First-principles data

PET-OMat-S (machine-learned potential) run on Pb3Se2Te in P-3m1 finished: volume = 31.8 Å³ per atom
DFT (r2SCAN) run on InGaNAs in P3m1, (11-20) in-plane biaxial strain of -0.5% finished: volume = 18.9 Å³ per atom
SevenNet-l3i5 (machine-learned potential) run on GeSi5C6 in P3m1, (0001) in-plane biaxial strain of -1.5% finished: volume = 10.5 Å³ per atom
DFT (r2SCAN) run on Mg3Cu2P2S in P4/mmm finished: volume = 15.9 Å³ per atom
DFT (r2SCAN) run on WMo2C3 in P-6m2, -2% axial strain in the [1-100] direction finished: volume = 10.3 Å³ per atom
MACE-MPA-0 (machine-learned potential) run on ordered Ga0.5Al1.5O3 in Pm finished: volume = 9.7 Å³ per atom
PBE+U run on CdMnO2 in C2/m, -0.8% axial strain in the [100] direction finished: volume = 12.3 Å³ per atom
SevenNet-l3i5 (machine-learned potential) run on InPS2 in P-6m2 finished: volume = 20.6 Å³ per atom
DFT (r2SCAN) run on ordered Sn0.5Si0.5O2 in Cc, +2.4% axial strain in the [010] direction finished: volume = 16.7 Å³ per atom
DFT-PBEsol run on ordered Ge2Sn0.5Si0.5N4 in R3m, (0001) in-plane biaxial strain of +0.5% finished: volume = 10.3 Å³ per atom
DFT (r2SCAN) run on In2AlAs3 in Imm2 finished: volume = 26.4 Å³ per atom
MACE-MPA-0+D3(BJ) (machine-learned potential) run on ordered Ge2.5Si0.5N4 in I-4, (001) in-plane biaxial strain of +1.5% finished: volume = 11.4 Å³ per atom
DFT-PBEsol run on Ti2V2Si3Hf in Pmmm finished: volume = 14.5 Å³ per atom
MACE-MPA-0 (machine-learned potential) run on Se in C2/m (remark: doubtful: it relaxed to a cell whose proportions differ from the given one's by over 8%) finished: volume = 23.5 Å³ per atom [expt.: Se (P21/c): volume 29.81 Å³/atom (299 K, diffraction)]
DFT-PBE run on beta-Sn3N4 in P63/m (remark: doubtful) finished: volume = 17.2 Å³ per atom
MACE-MPA-0 (machine-learned potential) run on LaScNb2O8 in I-4 finished: volume = 13.0 Å³ per atom
PW91 run on Ga3AlP4 in Amm2, +2% biaxial strain in the (001) plane finished: volume = 21.6 Å³ per atom
rev-vdW-DF2 run on ordered GeSe0.75Te0.25 in Pm, (001) in-plane biaxial strain of -3.6% finished: volume = 23.5 Å³ per atom
PET-OMat-S (machine-learned potential) run on CuAl3 in P4/mmm finished: volume = 14.9 Å³ per atom
PBE+D3(BJ) run on CuAsBr4 in C2/m, at 0.5 GPa finished: volume = 25.3 Å³ per atom
PET-MAD-S 1.6 (machine-learned potential) run on V6CN5 in P2/m, (001) in-plane biaxial strain of +1% finished: volume = 8.8 Å³ per atom
DFT-PBEsol run on ordered Hf0.25Zr0.25Ti0.5S2 in Pm, (001) in-plane biaxial strain of -2.4% finished: volume = 17.8 Å³ per atom
SevenNet-0 (machine-learned potential) run on NaNbO3 in R3m, (0001) in-plane biaxial strain of +1.5% finished: volume = 13.3 Å³ per atom [expt.: unstrained NaNbO3 (Pbcm): volume 11.92 Å³/atom (diffraction)]
PET-OMAD-S (machine-learned potential) run on GeBi2S2Te2 in Imm2, at 3 GPa finished: volume = 27.0 Å³ per atom